{"compound": "HgTe", "space_group": "P63/mmc", "method": "WC", "average volume per atom [Å3/atom]": 33.4, "expt.": "HgTe (F-43m): volume = 33.50 Å³/atom (diffraction)"}
{"compound": "Sn5S2SeTe2", "space_group": "R-3m", "system": "in the unit cell of Ge5S2SeTe2", "method": "HSE06", "theoretical E_gap [eV]": 0.00}
{"compound": "wurtzite ZnTe", "space_group": "P63mc", "method": "r2SCAN", "theoretical E_gap [eV]": 1.83, "expt.": "ZnTe (P63mc): band gap = 2.3 eV (nanostructure, micro-photoluminescence of single nanowires at room temperature)"}
{"compound": "MnPd", "space_group": "P4/mmm", "system": "+0.75% uniaxial strain along [001]", "method": "PBEsol", "average volume per atom [Å3/atom]": 14.0, "expt.": "unstrained MnPd (P4/mmm): volume = 14.84 Å³/atom (diffraction)"}